First-principles data

PBEsol predicts that cubic Cs2CrBr6 in Fm-3m (uniaxially strained by +2% along [110]) has an average volume per atom of 32.3 A^3/atom.
WC gives rhombohedral PbLaZnNbO6 in R3 (remark: doubtful) a conduction-band effective mass of 1.42 m₀.
r²SCAN predicts that orthorhombic Cs3NbO2S2 in Imm2 has a ΔH_f of -1.95 eV/atom.
HSE06+D3(BJ) predicts that triclinic C8H14O4 in P1 (under 1.5 GPa) has a calculated min. direct gap of 6.891 eV and a m_h* (harmonic average over directions) of 2.590 m₀.
rVV10 predicts that RbTaH6 in Cmme (at 2.5 GPa) has a D(E) averaged from about 0.4 eV below to about 0.4 eV above E_F of 0.230 states/eV per atom.
PET-OMat-S (machine-learned potential) gives orthorhombic AuCuPdSn in Ama2 (remark: without LO-TO splitting) a highest Γ-point phonon frequency of 171 cm^-1.
HSE06 gives orthorhombic TiRuSi in Pnma a calculated VBM–CBM gap of 0.00 eV.
HSE06 gives rhombohedral Cs4BeAs2 in R-3m an average volume per atom of 43.7 A^3/atom.
HSE06 gives tetragonal Cu3BiSe4 in I-42m a calculated VBM–CBM gap of 0.00 eV.
r²SCAN+rVV10 predicts that NaTlGeF6 in F-43m has an average volume per atom of 15.2 A^3/atom.
PBE0 predicts that monoclinic Ba2BiTaO6 in C2/m (uniaxially strained by -4.5% along [010]) has a calculated min. direct gap of 3.983 eV. Experiment gives Ba2BiTaO6 (R-3) a band gap of 3.2 eV (film, 40 nm, optical absorption).
r²SCAN-L gives Mg4VO5 in I4/m (spins parallel) a maximum atom-resolved spin moment of 2.585 Bohr magnetons.